DFT results

Task: estimate the LDA result for Sc2In3Al3N8 (space group Cmm2).
Answer: hole conductivity effective mass (directional harmonic mean) 0.853 m_0

Task: estimate the PBEsol result for fluorite hafnium oxide (remark: doubtful).
Answer: total energy with respect to the anatase phase 30.27 meV per atom

Task: estimate the vdW-DF-cx result for SnGe (space group P6_3/mmc) (remark: doubtful: it includes the strain energy of another functional's geometry).
Answer: formation enthalpy 0.2 eV atom⁻¹

Task: estimate the PET-MAD-S 1.6 (machine-learned potential) result for BaHgTe2 (space group R-3m).
Answer: C11 36.40 GPa, C12 49.32 GPa, C13 29.91 GPa, C33 52.77 GPa and C44 4.03 GPa

Task: estimate the PBEsol+SOC result for an atomically thin sheet of GaAlTe2 (in-plane strain: -1.6%, biaxial) (remark: doubtful).
Answer: E_vac − E_VBM 5.0 eV

Task: estimate the PBEsol result for Ti2PtZn (space group P4/mmm).
Answer: computed E_gap 0.0 eV

Q: What does PBE give for Ba2ZrTiO6 (space group Fm-3m)?
A: The mean atomic volume is 14 Å3/atom.

Q: What does r²SCAN give for RbCdBr3 (rubidium cadmium bromide) (space group P6_3/mmc)?
A: The computed lowest direct band-gap energy E_dir is 3.426 eV.

Q: What does r²SCAN give for an atomically thin sheet of CoBrCl (in-plane strain: +1.5%, biaxial)?
A: The E_vac − E_VBM is 6.8 eV.

Q: What does PBE give for AgAlMo2O8 (space group P2) (-3% isotropic strain within the (001) plane)?
A: The mean atomic volume is 11 Å3/atom.

Task: estimate the PBEsol result for Ba2ZrPbO6 (space group P4/mmm) (uniaxially strained by +2% along [110]).
Answer: computed E_gap 0.5 eV

Q: What does PBE give for LiNaTa2O6 (space group R3)?
A: The ρ_calc is 6.931 g cm⁻³, the avg. NN distance rNN is 2.001 Å, the a-axis lattice constant is 5.398 Å, the lattice parameter c is 13.89 Å and the average Na-site bond length (3 nearest neighbors) is 2.321 Å.

Task: estimate the PBEsol result for AgIn (space group P3m1) (+0.8% isotropic strain within the (0001) plane).
Answer: computed E_gap 0.0 eV

Task: estimate the r²SCAN result for FeSi-type ruthenium monosilicide.
Answer: GH 113.6 GPa, polycrystalline Young's modulus (Hill) 291.1 GPa, C11 323.6 GPa, C12 171.2 GPa and C44 148.5 GPa

Q: What does r²SCAN give for MgCu2-type ZrZn2 (under 6 GPa)?
A: The computed E_gap is 0.0 eV.
In experiments on ZrZn2 (cubic Laves, MgCu2 type, Fd-3m) at ambient pressure, the band gap is 0 eV (a metal, no gap).

Q: What does r²SCAN give for CsCl-type LiPb?
A: The mean atomic volume is 22 Å3/atom.
In experiments on LiPb (Pm-3m), the volume is 21.84 Å³/atom (diffraction).

Task: estimate the PET-MAD-S 1.6 (machine-learned potential) result for Y3ScIn4Ga4N12 (space group P3m1).
Answer: lowest zone-centre optic mode frequency (negative when imaginary) 68.68 1/cm

Q: What does PBEsol give for Tl2Cu2SnS4 (space group Ibam)?
A: The formation enthalpy is -0.3 eV atom⁻¹.

Q: What does PBE give for SnSe2 (space group P42/mnm)?
A: The lowest zone-centre optic mode frequency (negative when imaginary) is -72.52 1/cm.

Q: What does PBE+U give for CsZnCrF6 (space group Imma)?
A: The largest local spin magnetic moment μ_spin is 2.910 μ_B.

Q: What does PBEsol give for MgGeN2 (magnesium germanium nitride) (space group P3m1) (uniaxially strained by +1.5% along [0001])?
A: The E_strain is 2.042 meV per atom and the applied uniaxial stress (σ > 0 for tension) is 3.783 GPa.

Task: estimate the PBE result for an atomically thin sheet of Zr2SnPtSe8 (in the Zr2SnPtS8 lattice).
Answer: avg. NN distance rNN 2.596 Å, out-of-plane distance between the outermost atoms 3.374 Å and average Se-site bond length (3 nearest neighbors) 2.658 Å

Task: estimate the PBEsol result for TiFeO4 (space group C222) (uniaxially strained by -0.75% along [110]).
Answer: a-axis lattice constant 5.231 Å, cell parameter along the b axis 9.530 Å, lattice parameter c 5.178 Å, ρ_calc 4.315 g cm⁻³, avg. NN distance rNN 1.885 Å and minimum first-shell distance around Ti 1.907 Å

Task: estimate the PET-MAD-S 1.6 (machine-learned potential) result for Hf3GeSi2N8 (space group Pm).
Answer: lowest zone-centre optic mode frequency (negative when imaginary) -127.6 1/cm

Q: What does MACE-MPA-0 (machine-learned potential) give for a sheet of In2STe2 (remark: without LO-TO splitting)?
A: The highest Γ-point phonon frequency is 220 1/cm.

Q: What does LDA give for SnO (tin monoxide) (space group F-43m)?
A: The structural energy difference relative to the Cmc21 form is 402.1 meV per atom.

Q: What does PBEsol give for IrAl2 (space group P4/mmm) (biaxially strained by +3% in the (001) plane, cell otherwise fixed)?
A: The DOS within ~0.2 eV of EF is 0.330 states/eV per atom and the mean Fermi velocity ⟨vF⟩ is 8.217 10⁵ m/s.

Task: estimate the PET-OMat-S (machine-learned potential) result for AgCuCoSn (space group Pmm2).
Answer: formation enthalpy 0.1 eV atom⁻¹

Task: estimate the r²SCAN result for HfZrGe2O8 (space group P2) (+1.12% shear strain between [010] and [001]).
Answer: hole conductivity effective mass (directional harmonic mean) 1.665 m_0, E_strain 0.251 meV per atom and shear component of the stress tensor 0.666 GPa

Q: What does HSE06 give for Ge3Si (space group P3m1)?
A: The computed E_gap is 0.6 eV.

Task: estimate the LDA result for rock-salt vanadium carbide (space group Fm-3m).
Answer: DOS within ~0.2 eV of EF 0.535 states/eV per atom, mean Fermi velocity ⟨vF⟩ 4.853 10⁵ m/s, GH 234.8 GPa, polycrystalline Young's modulus (Hill) 574.6 GPa, C11 741.5 GPa and C12 148.5 GPa
As measured, it has a shear modulus of 163 GPa (polycrystal, 298 K) and a Young's modulus of 430 GPa (cubic).

Task: estimate the PBEsol result for TiPt2Pd (space group P4mm) (remark: doubtful).
Answer: DOS within ~0.2 eV of EF 1.093 states/eV per atom